DFT results

crystal, symmetry, theory, computed bandgap energy [eV], expt.
K2Au2P2Se6, C2/m, HSE, 1.77, "band gap 1.93 eV (powder, 295 K, diffuse reflectance absorption edge)"